Simulation summary

[PBE0@PBE] ordered GaTe0.5Se0.5 (P-3m1), 2D sheet, layer number N = 1 (remark: doubtful): electron affinity χ = 3.2 eV
[WC] Na2LiF3 (P-3m1), (10-10) face, slab thickness = 11.0 Å: electron affinity χ = 1.0 eV
[LDA] ZrSnS4 (Imma), (110) face, slab thickness = 10.2 Å: electron affinity χ = 5.3 eV
[rev-vdW-DF2] Sn3SSe5 (Cm), sheet, 2 layers (remark: doubtful): electron affinity χ = 5.4 eV
[LDA] VGe2Sb (R3m), (11-20) face, slab thickness = 3.6 Å: electron affinity χ = 4.6 eV
[PBEsol] Cr3AlO4Cl4, neutral V_Cr center (6-fold site) in a sheet, simulation box of 24 atoms (remark: doubtful): electron affinity χ = 6.1 eV
[PBEsol] scheelite-type PbWO4 (I41/a), (001) face, slab thickness = 8.9 Å: electron affinity χ = 4.0 eV
[PW91] zinc-blende Sn0.5Ge0.5, (110) face, film thickness: 11.0 Å, termination: H: electron affinity χ = 4.2 eV
[HSE06] TiSi3C4 (P3m1), (11-20) face, slab thickness = 4.7 Å: electron affinity χ = 4.5 eV
[revPBE] roquesite (CuInS2), (110) face, slab thickness = 7.9 Å: electron affinity χ = 4.3 eV [lab value: CuInS2 (chalcopyrite, I-42d): electron affinity = 4.04 eV]
[PBEsol] In2Si2O7 (C2/m), (110) surface, 15.6 Å film: electron affinity χ = 4.9 eV
[HSE06] AgCuCl2 (P3m1), (11-20) face, slab thickness = 5.9 Å: electron affinity χ = 3.6 eV
[PBE0@PBE] InAl2P3 (P3m1), (11-20) face, slab thickness = 4.0 Å: electron affinity χ = 3.0 eV
[HSEsol] ZnGa2S4, sheet: electron affinity χ = 3.6 eV
[PBEsol] WSSe, 2D sheet (remark: doubtful): electron affinity χ = 3.3 eV
[PBEsol] Al2S3 (R-3c), (0001) face, slab thickness = 8.2 Å: electron affinity χ = 4.7 eV
[HSE06@PBE] Bi3SbTe6 (Pm), 2D sheet, layer number N = 1: electron affinity χ = 4.1 eV
[SCAN] cotunnite-type CaH2, (010) face, slab thickness = 7.1 Å: electron affinity χ = 1.0 eV
[MS2] ZrSe2, 2D sheet: electron affinity χ = 5.2 eV
[HSE06@PBE] AlInO3 (R3c), (11-20) face, slab thickness = 7.7 Å: electron affinity χ = 4.5 eV
[PBEsol] hexagonal GeO2, (0001) face, slab thickness = 9.5 Å: electron affinity χ = 4.7 eV
[PBEsol] beta-Ga2O3 (C2/m), (100) surface, 11.9 Å film: electron affinity χ = 4.9 eV [lab value: electron affinity = 4 eV (single crystal, (100) face, photoemission spectroscopy)]
[PBE] Al2BN3, neutral V_Al center in a sheet, simulation box of 24 atoms: electron affinity χ = 4.8 eV
[PBEsol] ScIn3C3 (P-6m2), (11-20) face, slab thickness = 5.7 Å: electron affinity χ = 4.2 eV